* (100)-oriented NbWGe2Si2 surface (No. 12), 4.1 Å thick film: r²SCAN vacuum work function 4.5 eV
* TiMn2Sn (Ama2), (100) surface, 6.6 Å film: GGA-PBEsol vacuum work function 4.3 eV
* TiWSi4 (F222), (110) surface, 4.0 Å film: GGA-PBEsol vacuum work function 4.3 eV
* (001)-oriented MnNi2Ge2 surface (No. 63), 14.9 Å thick film: GGA-PBEsol vacuum work function 4.8 eV
* Co2NiSi6 (I4/mmm), (100) surface, 5.6 Å film: GGA-PBE vacuum work function 4.9 eV
* graphite (C) (No. 194), sheet, layer count 2: HSE03 (remark: doubtful) vacuum work function 4.3 eV [observed: C (graphene, P63/mmc): work function 4.5 eV (monolayer, UPS)]
* (001)-oriented pyrite CuS2 surface, 8.6 Å thick film: LDA vacuum work function 5.2 eV
* (100)-oriented WGeSi surface (No. 63), 9.3 Å thick film: GGA-PBE vacuum work function 4.4 eV